{"formula": "BaGeTeO6", "sg": "P312", "case": "(11-22) slab", "xc": "band alignment in G0W0 (on r²SCAN's bands)", "IP (G0W0) [eV]": 8.67, "depth of the G0W0 conduction band minimum below the vacuum level at the most stable surface [eV]": 2.68}
{"formula": "SrCrO4", "sg": "I41/a", "case": "(001) surface", "xc": "band alignment in G0W0 (on r²SCAN's bands)", "IP (G0W0) [eV]": 8.25, "depth of the G0W0 conduction band minimum below the vacuum level at the most stable surface [eV]": 3.55}
{"formula": "monazite-type lanthanum orthoarsenate", "sg": "P21/c", "case": "(011) slab", "xc": "band alignment in G0W0 (on r²SCAN's bands)", "IP (G0W0) [eV]": 9.08, "depth of the G0W0 conduction band minimum below the vacuum level at the most stable surface [eV]": 1.70}
{"formula": "tetragonal bismuth(III) oxyiodide", "case": "(001) slab", "xc": "band alignment in G0W0 (on r²SCAN's bands)", "IP (G0W0) [eV]": 7.56, "depth of the G0W0 conduction band minimum below the vacuum level at the most stable surface [eV]": 4.79}
{"formula": "caesium magnesium chloride", "sg": "P63/mmc", "case": "(10-10) slab", "xc": "band alignment in G0W0 (on r²SCAN's bands)", "IP (G0W0) [eV]": 8.49, "depth of the G0W0 conduction band minimum below the vacuum level at the most stable surface [eV]": -0.10}
{"formula": "Pb2Li5Cl13", "sg": "P-1", "case": "(10-2) slab", "xc": "band alignment in G0W0 (on r²SCAN's bands)", "IP (G0W0) [eV]": 9.27, "depth of the G0W0 conduction band minimum below the vacuum level at the most stable surface [eV]": 5.77}
{"formula": "2H-CdI2", "sg": "P-3m1", "case": "(0001) surface", "xc": "band alignment in G0W0 (on r²SCAN's bands)", "IP (G0W0) [eV]": 7.64, "depth of the G0W0 conduction band minimum below the vacuum level at the most stable surface [eV]": 3.75}
{"formula": "beta-GaS", "sg": "P63/mmc", "case": "(0001) surface", "xc": "band alignment in G0W0 (on r²SCAN's bands)", "IP (G0W0) [eV]": 6.70, "experimental value": "GaS (P63/mmc): ionisation energy = 6.5 eV (ultraviolet photoemission in ultrahigh vacuum)"}
{"formula": "zinc(II) chloride", "sg": "P-3m1", "case": "(0001) slab", "xc": "band alignment in G0W0 (on r²SCAN's bands)", "IP (G0W0) [eV]": 9.62, "depth of the G0W0 conduction band minimum below the vacuum level at the most stable surface [eV]": 2.79}
{"formula": "lead bismuth oxyiodide", "sg": "I4mm", "case": "(107) slab", "xc": "band alignment in G0W0 (on r²SCAN's bands)", "IP (G0W0) [eV]": 6.39, "depth of the G0W0 conduction band minimum below the vacuum level at the most stable surface [eV]": 3.59}
{"formula": "indium antimonate", "sg": "P-421m", "case": "(110) slab", "xc": "band alignment in G0W0 (on r²SCAN's bands)", "IP (G0W0) [eV]": 9.34, "depth of the G0W0 conduction band minimum below the vacuum level at the most stable surface [eV]": 6.26}
{"formula": "BiYPbO6", "sg": "P312", "case": "(0001) slab", "xc": "G0W0 from r²SCAN, with the vacuum from r²SCAN", "IP (G0W0) [eV]": 9.51, "G0W0 electron affinity [eV]": 6.47}
{"formula": "VTi2GaO8", "sg": "Cmcm", "case": "(100) slab", "xc": "band alignment in G0W0 (on r²SCAN's bands)", "IP (G0W0) [eV]": 8.34, "depth of the G0W0 conduction band minimum below the vacuum level at the most stable surface [eV]": 5.38}
{"formula": "HgBa2TeO6", "sg": "R-3", "case": "(10-14) slab", "xc": "band alignment in G0W0 (on r²SCAN's bands)", "IP (G0W0) [eV]": 7.39, "depth of the G0W0 conduction band minimum below the vacuum level at the most stable surface [eV]": 5.36}
{"formula": "PbAsF9", "sg": "C2/c", "case": "(100) slab", "xc": "band alignment in G0W0 (on r²SCAN's bands)", "IP (G0W0) [eV]": 13.39, "depth of the G0W0 conduction band minimum below the vacuum level at the most stable surface [eV]": 8.71}
{"formula": "PbZr3Si4O16", "sg": "P-4m2", "case": "(100) surface", "xc": "band alignment in G0W0 (on r²SCAN's bands)", "IP (G0W0) [eV]": 9.51, "depth of the G0W0 conduction band minimum below the vacuum level at the most stable surface [eV]": 5.47}
{"formula": "SnAs2O7", "sg": "C2/c", "case": "(010) slab", "xc": "band alignment in G0W0 (on r²SCAN's bands)", "IP (G0W0) [eV]": 10.29, "depth of the G0W0 conduction band minimum below the vacuum level at the most stable surface [eV]": 4.48}
{"formula": "PbSi2O6", "sg": "C2/c", "case": "(110) slab", "xc": "band alignment in G0W0 (on r²SCAN's bands)", "IP (G0W0) [eV]": 9.30, "depth of the G0W0 conduction band minimum below the vacuum level at the most stable surface [eV]": 5.22}
{"formula": "GaLiP2S6", "sg": "P312", "case": "(0001) slab", "xc": "band alignment in G0W0 (on r²SCAN's bands)", "IP (G0W0) [eV]": 7.40, "depth of the G0W0 conduction band minimum below the vacuum level at the most stable surface [eV]": 4.57}
{"formula": "lithium metagallate", "sg": "Pmc21", "case": "(010) slab", "xc": "band alignment in G0W0 (on r²SCAN's bands)", "IP (G0W0) [eV]": 8.14, "depth of the G0W0 conduction band minimum below the vacuum level at the most stable surface [eV]": 2.06}
{"formula": "cristobalite-type boron arsenate", "case": "(100) slab", "xc": "band alignment in G0W0 (on r²SCAN's bands)", "IP (G0W0) [eV]": 12.19, "depth of the G0W0 conduction band minimum below the vacuum level at the most stable surface [eV]": 3.89}
{"formula": "sphalerite (zinc monosulfide)", "case": "(110) slab", "xc": "band alignment in G0W0 (on r²SCAN's bands)", "IP (G0W0) [eV]": 7.31, "depth of the G0W0 conduction band minimum below the vacuum level at the most stable surface [eV]": 3.53, "experimental value": "ionisation energy = 7.5 eV ((110) face, photoemission), electron affinity = 3.8 eV ((110) face, photoemission ionisation energy minus band gap)"}
{"formula": "lithium hexachloroniobate", "sg": "R-3", "case": "(11-26) slab", "xc": "band alignment in G0W0 (on r²SCAN's bands)", "IP (G0W0) [eV]": 9.27, "depth of the G0W0 conduction band minimum below the vacuum level at the most stable surface [eV]": 5.34}
{"formula": "TaInHg2O6", "sg": "R-3", "case": "(10-14) slab", "xc": "band alignment in G0W0 (on r²SCAN's bands)", "IP (G0W0) [eV]": 7.29, "depth of the G0W0 conduction band minimum below the vacuum level at the most stable surface [eV]": 4.68}